DFT results

LiAlH4 (I-4, tetragonal) | DFT-HSE06 | calculated smallest direct band-gap energy E_g,dir: 6.96 eV
CaZn(SCN)4 (I-4, tetragonal) | DFT-r2SCAN (remark: without LO-TO splitting) | highest phonon wavenumber at q = 0 (without LO–TO splitting): 2170 cm-1
TeIBr (P21/m, monoclinic) | r²SCAN+D4 | main component V_zz of the iodine EFG tensor: 108.99 10²¹ V/m² | I quadrupolar asymmetry parameter η_Q: 0.02 | frequency of the upper ¹²⁷I NQR line: 543.9 MHz
ZrAl2Si (I4/mmm, tetragonal) | DFT-r2SCAN | net magnetization: 0.0 μB per atom
GaAsCl (P-3m1, trigonal) | r²SCAN+rVV10 | conduction-band effective mass: 0.17 m_e
TcRh (R-3m, rhombohedral) | phonons alone in PBEsol, at 300 K | electron MFP at 300 K: 4.1 nm
Sn2WO5 (C2/m, monoclinic) | DFT-HSE06 | calculated smallest direct band-gap energy E_g,dir: 3.64 eV
LiMnB4 (Immm, orthorhombic) | DFT-r2SCAN | calculated band gap E_g: 0.0 eV
ZnBe2N2 (I4/mmm) | DFT-r2SCAN | mass density: 3.68 g/cm^3 | decomposition energy ΔE_d (compound minus competing phases): 26 meV/atom | energy of cohesion: 4.53 eV atom⁻¹
GeO(SO4) (C2/c, monoclinic) | DFT-r2SCAN | high-frequency relative permittivity: 3.06
CsBi2ClF6 (Imm2) | r²SCAN+rVV10 (remark: without LO-TO splitting) | highest phonon wavenumber at q = 0 (without LO–TO splitting): 452 cm-1
TlMo6S8 (R-3, rhombohedral) | DFT-r2SCAN | net magnetization: 0.0 μB per atom
BaAlSiBi (I4/mmm, tetragonal), wavelength: 555, thickness: 10 | DFT-r2SCAN | minimum plasma frequency over polarization directions: 0.81 eV | ratio of the second-largest to the largest principal plasma energy: 1 | optical reflectivity at a wavelength of 555 nm: 38 % | plasmonic figure of merit −ε′/ε″ at 555 nm: 0.00 | CIELAB lightness: 69 | a*: 1
K2NaBP2 (C2/m, monoclinic) | r²SCAN+rVV10 | E_form: -0.5 eV atom⁻¹
CsTaO3 (P4mm) | DFT-HSE06 | calculated smallest direct band-gap energy E_g,dir: 4.13 eV | mass density: 6.60 g/cm^3
K6HgTeSe3 (P63mc, hexagonal) | r²SCAN+rVV10 | volume: 34 A^3/atom
CsHg2ScCl6 (C2/m, monoclinic) | the Bethe-Salpeter equation (on r²SCAN's bands) | BSE binding energy of the lowest singlet exciton: 0.522 eV | energy separation from S_1 to the first bright excitonic state: 0.000 meV | total oscillator strength of the first bright excitonic transition: 2.11 per nm³ | oscillator strength f of the lowest-energy bright exciton, maximized over light polarization: 6.3 per nm³ | ΔE_ST: 585.5 meV
huanzalaite (MgWO4) | DD-r²SCANH with spin-orbit coupling | calculated band gap E_g: 5.9 eV [measured: band gap = 4.06 eV (wolframite, monoclinic)]
WNiP2 (P63/mmc, hexagonal) | DFT-r2SCAN | volume: 13 A^3/atom
PbS (Cmcm, orthorhombic) | rev-vdW-DF2 | E_form: -0.6 eV atom⁻¹ [measured: PbS (Fm-3m): formation enthalpy = -99 kJ/mol (298 K)]
YNi2RhPt2 (Cmmm), compare: mixture | RPBE against the same mixture | RPBE reaction energy for formation from the competing phases: 19 meV/atom
K2Pd3S4 (Fddd, orthorhombic), temperature: 300 | Boltzmann equation in PET-MAD, on a structure that the potential relaxed and DFT didn't | proportion of lattice thermal conductivity due to interband phonon tunnelling at 300 K (Boltzmann transport, machine-learned interatomic potential): 14 % | four-phonon scattering rate normalized to the total rate for heat-carrying phonons at 300 K (BTE with MLP force constants): 17 % | MFP below which phonons contribute 50% of κ_lat at 300 K (ML potential, BTE): 4.8 nm
η-MgZn2 (P63/mmc, hexagonal) | DFT-r2SCAN | width of the energy window where the principal components of Re ε differ in sign: 0.00 eV | chroma C*: 1 | CIELAB lightness: 91 | a*: 0.00 | b* color value (+ yellow, − blue): -1 | minimum plasma frequency over polarization directions: 5.34 eV
cubic MgZrF6 | DFT-HSE06 | calculated band gap E_g: 9.2 eV